First-principles data

Q: What does PET-OMAD-S (machine-learned potential) give for Au2InSnSb2 [R3m] (remark: doubtful: it relaxed to a cell whose proportions differ from the given one's by over 8%)?
A: The mean atomic volume is 25 Å^3/atom.

Q: What does EAM (force field) give for Ni3Fe [R-3m] (+3% biaxial strain in the (0001) plane, other dimensions held)?
A: The strain energy is 23.27 meV/atom and the mean in-plane normal stress in the tension-positive convention is 10.25 GPa.

Q: What does PBEsol give for orthorhombic Cu$_3$Co [Cmmm] (+3% isotropic strain within the (001) plane)?
A: The mean atomic volume is 12 Å^3/atom.

Task: estimate the GFN1-xTB (tight binding) result for zinc-blende GaP [F$\bar{4}$3m] (+0.8% isotropic strain within the (001) plane) (remark: without LO-TO splitting).
Answer: top zone-centre optical mode 297 cm-1
As measured, unstrained GaP (zinc blende, F-43m) has a highest zone-centre phonon of 367 cm⁻¹ (Raman spectroscopy).